DFT results

Q: What does DFT (PBEsol) give for ordered In0.5Al0.5N [R-3m, rhombohedral] (remark: without LO-TO splitting)?
A: The highest optical phonon frequency at Γ is 607 cm-1.

Q: What does DFT (PBEsol) give for NaLiBeS2 [Ima2]?
A: The me* is 0.81 m₀.

Q: What does MACE-MPA-0 (machine-learned potential) give for GaRhSr [P4/nmm, tetragonal]?
A: The lowest q = 0 optical phonon frequency ν_opt (minus sign if imaginary) is 85.24 cm-1.

Experimentally, unstrained SnO2 (rutile, P42/mnm) has a highest zone-centre phonon of 779.2 cm⁻¹ (powder, Raman).
Q: What does DFT (PBEsol) give for tetragonal rutile tin dioxide (-1.2% [100] uniaxial strain) (remark: without LO-TO splitting)?
A: The highest optical phonon frequency at Γ is 736 cm-1.

Q: What does SOGGA11 give for PtRh2Ti3 [P4/mmm, tetragonal] (remark: without LO-TO splitting)?
A: The highest optical phonon frequency at Γ is 270 cm-1.

Q: What does hybrid DFT (HSE06) give for Rb2TeO3 [P321] (+1.5% biaxial strain in the (0001) plane, other dimensions held)?
A: The average nearest-neighbour interatomic distance is 2.233 angstrom, the shortest Rb–neighbor distance in the first coordination shell is 2.885 angstrom and the distance from rubidium to the furthest atom in its first coordination sphere is 3.220 angstrom.

Q: What does vdW-DF2 give for LaCoAl [C2/m] (remark: doubtful: it includes the strain energy of another functional's geometry)?
A: The formation energy is -0.34 eV/atom.

Task: estimate the hybrid DFT (HSE06) result for Au2Cu3In [P-6m2].
Answer: electronic density of states near the Fermi level (within about 0.2 eV) 0.239 states/eV per atom

Task: estimate the r²SCAN+SOC result for InGaBi2 [I-42d] (remark: doubtful: it includes the strain energy of another functional's geometry).
Answer: formation energy -0.03 eV/atom

In the lab, unstrained RuO2 (P42/mnm) shows a volume of 10.46 Å³/atom (diffraction).
Q: What does DFT (PBEsol) give for rutile ruthenium dioxide (+2% (110) biaxial strain)?
A: The cell volume per atom is 10.6 Å³/atom.

Task: estimate the DFT (r2SCAN) result for Ni2PtCoFe2 [P4mm, tetragonal] (-0.8% (110) biaxial strain).
Answer: cell volume per atom 11.9 Å³/atom

Task: estimate the optPBE-vdW result for Au3RbTe2 [P-3m1, trigonal] (remark: doubtful: it relaxed to a cell whose proportions differ from the given one's by over 8%).
Answer: me* 0.30 m₀

Q: What does DFT (PBEsol) give for Hf2CS [R-3m] (on the lattice of Hf2CSe)?
A: The electronic density of states near the Fermi level (within about 0.2 eV) is 0.347 states/eV per atom, the Fermi-surface average of vF is 3.924 10⁵ m/s, the Drude ħω_p (rms average over x, y and z) is 3.260 eV, the bare in-plane plasma frequency ωp,ab is 3.912 eV and the bulk resistivity × MFP, basal plane is 14.15 10⁻¹⁶ Ω m².

Task: estimate the rev-vdW-DF2 result for Ni2Zr2Ca [I4/mmm, tetragonal].
Answer: cell volume per atom 20.1 Å³/atom

As measured, CoPdO2 (R-3m) has a Debye temperature of 340 K (in the basal plane, from in-plane resistivity).
Task: estimate the DFT (r2SCAN) result for CoPdO2 delafossite.
Answer: elastic stiffness constant C33 604.2 GPa, elastic stiffness constant C44 61.60 GPa, Poisson's ratio (Voigt–Reuss–Hill average) 0.320, vL (polycrystal) 6.688 km s⁻¹, transverse sound velocity vt of the polycrystalline aggregate 3.444 km s⁻¹ and θD from the mean sound velocity 528.2 K

Task: estimate the r²SCAN+SOC result for Co4Al3Ti [Im-3m, cubic] (remark: doubtful: a missing or small moment may come from starting with too little spin, or none).
Answer: mixing energy relative to TiCo and AlCo in the Pm-3m structure -0.113 meV per atom